Calculated properties

Calculations on tetragonal rutile vanadium dioxide with PET-OMat-S (machine-learned potential) (remark: doubtful: it relaxed to a cell whose proportions differ from the given one's by over 8%) yield an average volume per atom of 10.3 Å³ per atom. Experiment gives VO2 (P42/mnm) a volume of 9.77 Å³/atom (diffraction). With PET-OMat-S (machine-learned potential), we obtain for orthorhombic TiMo [#65] ((001) in-plane biaxial strain of +1%, no out-of-plane cell relaxation) an E_strain of 3.612 meV atom⁻¹ and a mean biaxial stress (tension positive) of 3.550 GPa.